Computed values

[DFT (PBE)] orthorhombic titanium dioxide (Pnma), (001)-oriented surface, t_film = 9.1 Å: ionization energy = 6.58 eV; vs experiment: TiO2 (P42/mnm): ionisation energy = 7.36 eV (single crystal, (001) face, photoelectron spectroscopy)
[DFT (PBEsol)] monoclinic KLiTa2O6 (C2): average volume per atom = 13.8 Å3/atom
[DFT (PBEsol)] rhombohedral Ba2PCl (R-3m), (11-20)-oriented surface, t_film = 6.8 Å (remark: doubtful: it includes the strain energy of another functional's geometry): surface energy per unit area = 0.68 J/m^2
[PET-OMat-S (machine-learned potential)] fcc silver, (110)-oriented surface, t_film = 11.7 Å: surface energy per unit area = 0.84 J/m^2; vs experiment: Ag (Fm-3m): mean surface energy = 1.13 J/m²
[DFT (PBE)] cubic Mo6RuNi (Pm-3): electronic density of states near the Fermi level (within about 0.4 eV) = 1.097 states/eV per atom
[DFT (PBEsol)] rhombohedral silver tantalate (R-3c), (11-20)-oriented surface, t_film = 8.2 Å: E_vac − E_CBM = 4.02 eV
[HSE06@PBE] In3GaP4 (Cm), (010) surface, 10.2 Å film: theoretical E_gap = 2.03 eV; vs experiment: In0.75Ga0.25P (P63mc): band gap = 1.6 eV (nanostructure, 10 K, photoluminescence assigned to band-to-band emission)
[DFT (PBEsol)] rhombohedral Al4Hf3C6 (R-3m), V_{Hf}[0] (site 1 of 2), periodic cell with 52 atoms: avg. 1NN radial relaxation around the defect (+ outward, − inward) = 0.082 angstrom, largest displacement of a host atom = 0.143 angstrom
[DFT (PBEsol)] orthorhombic PtNiGeSi (Pmc2_1), (010)-oriented surface, t_film = 5.9 Å: surface energy per unit area = 1.96 J/m^2
[DFT (PBEsol)] monoclinic RbBS3 (P2_1/c): hole eff. mass (directional harmonic avg.) = 1.428 m0
[optB88-vdW] trigonal Hf2ZrC3 (P-3m1), (10-10)-oriented surface, t_film = 11.4 Å (remark: doubtful: it includes the strain energy of another functional's geometry): surface energy per unit area = 4.09 J/m^2
[DFT (r2SCAN)] TiAl2 (Cmmm), (100) surface, 5.9 Å film (remark: doubtful: it includes the strain energy of another functional's geometry): surface energy per unit area = 1.88 J/m^2
[DFT (PBE)] KMnS2 (C2/c): smallest interatomic separation = 2.188 angstrom
[DFT (r2SCAN)] orthorhombic LiGe2N3 (Cmc2_1): theoretical direct gap E_g,dir = 3.482 eV; vs experiment: band gap = 4.16 eV
[DFT-LDA] PdCu3As2 (P-4m2), (001) surface, 5.9 Å film: surface energy per unit area = 1.00 J/m^2
[HSE06@PBE] GaAlO3 (P1), neutral O vacancy (site 5 of 6), 30-atom cell: theoretical maximum gap around the Fermi energy = 3.854 eV, theoretical HOMO-LUMO gap = 3.854 eV; vs experiment: GaAlO3 (alloy, R-3c): band gap = 6.45 eV (film, XPS energy-loss onset)